Compound & Symmetry & System & experimental value & Method & Remark & Result \\
\hline
orthorhombic MnCoPtNi & Pmmm & +1.5% (001) biaxial strain & - & WC & - & calculated band gap 0.00 eV \\
tetragonal Ag2Pt5 & I4/mmm & - & - & N12 & - & heat of formation 0.00 eV/atom \\
AgBC4P2N2 & Cmm2 & - & - & r²SCAN+D3(BJ) & doubtful & electron effective mass m* 2.84 mₑ \\
trigonal Ba2PbS3 & P-3m1 & - & - & PET-MAD-S 1.6 (machine-learned potential) & - & single-crystal elastic constant C44 36.68 GPa; ν (Hill average) 0.255; longitudinal sound velocity v_l (polycrystalline) 3.951 km/s; polycrystalline shear wave velocity 2.265 km/s; Debye temperature Θ_D from the average sound velocity 238.8 K \\
tetragonal TiRu4Zn2Ge & P4/mmm & - & - & GGA-PBEsol & - & average DOS within approximately ±0.2 eV of the Fermi level 0.921 states/eV per atom; Voigt–Reuss–Hill shear modulus 100.2 GPa; isotropic Young's modulus in the Voigt–Reuss–Hill (VRH) scheme 262.3 GPa; single-crystal elastic constant C11 378.8 GPa; single-crystal elastic constant C12 127.2 GPa; single-crystal elastic constant C13 181.9 GPa \\
trigonal La3In2Ge & P-3m1 & - & - & MACE-MPA-0 (machine-learned potential) & without LO-TO splitting & highest Γ-point phonon frequency 136 cm-1 \\
orthorhombic Au2AgZn & Cmmm & - & - & HSE03+SOC & - & average DOS within approximately ±0.2 eV of the Fermi level 0.224 states/eV per atom; mean magnitude of the group velocity on the Fermi surface 11.37 10⁵ m/s \\
tetragonal Mg4AsSe2Cl & I4/mmm & - & - & r²SCAN & - & electron effective mass m* 0.32 mₑ \\
rhombohedral SrHfF6 & R-3m & - & - & LDA & - & electron effective mass m* 0.73 mₑ \\
BeGeN2 & I-42d & - & - & GGA-PBEsol & - & lowest zone-center optical phonon frequency (negative if imaginary) 255.4 cm-1; Tr(κ_L)/3 at 300 K 79.79 W/m·K; lattice thermal conductivity perpendicular to the c axis at 300 K 75.68 W/m·K; κ_ph ∥ c at 300 K 88.00 W/m·K; mean κ_lat of the monoisotopic crystal at T = 300 K 98.69 W/m·K; ε_∞ (isotropic average) 5.281 \\
trigonal HfTiPtS6 & P3m1 & - & - & rVV10 & - & bulk modulus K 44 GPa \\
ilmenite-type zinc metagermanate & - & -1.2% (0001) biaxial strain & - & r²SCAN & - & lowest zone-center optical phonon frequency (negative if imaginary) 136.2 cm-1; ε_∞ (isotropic average) 3.958; long-wavelength refractive index n_∞ averaged over polarisation directions 1.990; n_e − n_o -0.024 \\
cubic SrTiO3 & Pm-3m & +3.38% shear strain between [110] and [001] & unstrained SrTiO3 (Pm-3m): electronic permittivity = 5.8 (powder, infrared reflectivity fit), refractive index = 2.49 & GGA-PBEsol & - & lowest zone-center optical phonon frequency (negative if imaginary) -100.5 cm-1; ε_∞ (isotropic average) 6.321; long-wavelength refractive index n_∞ averaged over polarisation directions 2.514 \\
orthorhombic cobalt phosphosulfide (CoPS) & Pmn2_1 & -1% axial strain in the [100] direction & - & r²SCAN & - & strain-induced change in total energy 1.061 meV atom⁻¹; uniaxial tensile stress (negative in compression) -2.530 GPa \\
L10 MnPd & P4/mmm & +1% axial strain in the [001] direction & unstrained MnPd (CuAuI type, P4/mmm): ordered moment = 4.4 μB (for Mn, 298 K, neutron diffraction) & r²SCAN+SOC & - & average DOS within approximately ±0.4 eV of the Fermi level 0.330 states/eV per atom; maximum local spin moment 4.133 μB; maximum absolute site-resolved orbital moment m_orb 0.005 μB \\
tetragonal Li2NaAuO & P4/mmm & - & - & GGA-PBEsol & - & lowest zone-center optical phonon frequency (negative if imaginary) 58.13 cm-1 \\
orthorhombic TiNbSiGe & Pmm2 & - & - & PET-MAD-S 1.6 (machine-learned potential) & doubtful: it relaxed to a cell whose proportions differ from the given one's by over 8% & bulk modulus K 140 GPa \\
tetragonal RbLiGa2S4 & I-4 & - & - & HSE & doubtful: two programs disagree under PBEsol & minimum first-shell distance around Ga 2.278 Å \\
triclinic Ge4RuP4 & P1 & -1.5% (001) biaxial strain & - & TPSS & - & calculated band gap 1.19 eV \\
hexagonal W2Ti3C5 & P-6m2 & - & - & r²SCAN & - & net magnetic moment μ 0.07 μB per atom \\
rhombohedral zirconium disulfide (ZrS2) & R-3m & -2% (0001) biaxial strain & unstrained ZrS2 (1T octahedral layered, P-3m1): band gap = 1.68 eV & r²SCAN+D3(BJ) & - & calculated band gap 1.03 eV \\
rock-salt hafnium nitride & Fm-3m & - & - & PBEsol+SOC & - & average DOS within approximately ±0.2 eV of the Fermi level 0.294 states/eV per atom; mean magnitude of the group velocity on the Fermi surface 10.94 10⁵ m/s \\
RhCuAl4 & P3m1 & - & - & GGA-PBEsol & - & atomic volume 14.7 Å³/atom \\
cubic MgSc3O & Pm-3m & - & - & RPA@r²SCAN & - & heat of formation -1.28 eV/atom \\
cubic LiHfPtAl & F-43m & - & - & HLE17 & - & harmonic average of the effective mass of holes over crystal directions 0.538 mₑ \\
rhombohedral CuTlO2 & R-3m & - & - & HISS & doubtful & calculated band gap 1.19 eV \\
cyclohexasulfur (sulfur) & - & - & volume = 23.56 Å³/atom (183 K, diffraction) & r²SCAN+D3(BJ) & - & atomic volume 23.2 Å³/atom \\
elpasolite Cs2NaLuF6 & - & - & - & GGA-PBEsol & - & maximum phonon frequency at Γ (simulation cell) 475.5 cm-1 \\
monoclinic In3GaAlP5 & Cm & under 6 GPa pressure & - & GGA-PBEsol & - & calculated E_g^dir 1.539 eV \\
orthorhombic MgYZn4 & Immm & - & - & r²SCAN+SOC & - & average DOS within approximately ±0.2 eV of the Fermi level 0.396 states/eV per atom \\
CdI2-type silicon disulfide & - & -1.5% (0001) biaxial strain & unstrained SiS2 (I-42d): volume = 21.34 Å³/atom (diffraction) & HSE06+D3 & - & atomic volume 17.8 Å³/atom \\
orthorhombic AlB3P2Sb2 & Cmm2 & - & - & GGA-PBEsol & - & heat of formation 0.20 eV/atom \\